Formula, Space group, Case, experimental value, Method, Remark, Result
silver dicyanamide (AgC2N3), Pnma, -, -, M06-HF, -, calculated band gap 10.6 eV
MoRb4S4, P-43m, -, -, MACE-MPA-0 (machine-learned potential), -, lowest optical phonon at the zone centre (negative if imaginary) 23.74 cm⁻¹
MgCd3Te4, I-42m, "+1.5% biaxial strain in the (110) plane, other dimensions held", -, DFT-HSE06, -, mean electron effective mass 0.12 m_e
SrCaNI, R-3m, -, -, DFT-r2SCAN, -, mean electron effective mass 0.53 m_e
Sn2ZrS6, P-31c, -, -, EV93, -, hole mass (harmonic mean over directions) 1.163 m_e
perfluoropentacene (C22F14), C2/m, under 4 GPa, -, HSE06+D3, doubtful: two programs disagree under rVV10, change in volume -15.73 %
Ti2Nb2C3, C2/m, -, -, DFT-PBEsol, -, density of states within about 0.2 eV of the Fermi level 0.377 states/eV per atom
Ca3Ga2O6, R-3c, -, -, DFT-HSE06, -, calculated smallest direct gap 3.908 eV
ZrHg3Se2Br6, P21/c, -, -, DFT-PBEsol, -, mean electron effective mass 0.77 m_e
Ni12PtFeCo4, P-1, "uniaxially strained by +2% along [100], zero transverse strain", -, DFT-r2SCAN, -, "density of states within about 0.4 eV of the Fermi level 0.948 states/eV per atom; spin polarisation near the Fermi level -70.10 %; largest spin moment on one atom 3.118 μB; energy relative to the unstrained cell 4.921 meV/atom; uniaxial stress, positive in tension 6.910 GPa"
Cd4Hg3S2Se5, R3m, -, -, DFT-r2SCAN, -, calculated band gap 0.0 eV
SnPt2Zr, P42/mmc, -, -, DFT-PBEsol, -, lowest optical phonon at the zone centre (negative if imaginary) -66.09 cm⁻¹
silver bifluoride (AgHF2), P63/mmc, -, -, SevenNet-0 (machine-learned potential), -, volume 14 Å³/atom
C10H5ClF2N2OS, P-1, -, -, rVV10, doubtful, mean electron effective mass 3.59 m_e
GaAl2Zn3Co6, Cmmm, -, -, DFT-PBEsol, -, calculated band gap 0.0 eV
PbNiH6, R-3m, -, -, DFT-r2SCAN, -, volume 9 Å³/atom
GeSi6C, Amm2, -, -, DFT-PBEsol, -, volume 18 Å³/atom
CrNb3Zr2N6, P3m1, -, -, OFR2, -, net magnetic moment 0.2 μB/atom
Lu3PtAu2, P4/mmm, -, -, DFT (LDA), -, volume 20 Å³/atom
RbCaH3, Pm-3m, "+2.4% biaxial strain in the (001) plane, other dimensions held", -, DFT-HSE06, -, "calculated smallest direct gap 4.480 eV; energy relative to the unstrained cell 4.316 meV/atom; mean in-plane stress, positive in tension 1.390 GPa"
acetonitrile (C2H3N), P21/c, under 1.5 GPa, "C2H3N (P21/c) at ambient pressure: volume 9.72 Å³/atom (293 K, diffraction)", r²SCAN+D3(BJ), -, volume 9 Å³/atom
Co2Ti2SiGe, Pm, ordered Pm structure with 42% unlike-atom pairs, -, DFT-HSE06, -, density of states within about 0.4 eV of the Fermi level 0.501 states/eV per atom
Bi2Si3O9, P63/m, at 6 GPa, -, GW (G₀W₀@HSE06), -, calculated smallest direct gap 5.950 eV
PtAg2I3Br, Amm2, -, -, DFT-r2SCAN, -, volume 31 Å³/atom